Benchmark for Au2InGa2 (P63/mmc)

Lattice constant c. Measurements give 12.986 Å (single crystal, 293 K, single-crystal X-ray diffraction) and 12.967 Å (powder X-ray diffraction). Calculations give 13.16 Å with DFT-PBE and 13.08 Å with DFT-r2SCAN.

Lattice constant a. Measurements give 4.205 Å (powder X-ray diffraction) and 4.21 Å (single crystal, 293 K, single-crystal X-ray diffraction). Calculations give 4.3 Å with DFT-PBE and 4.219 Å with DFT-r2SCAN.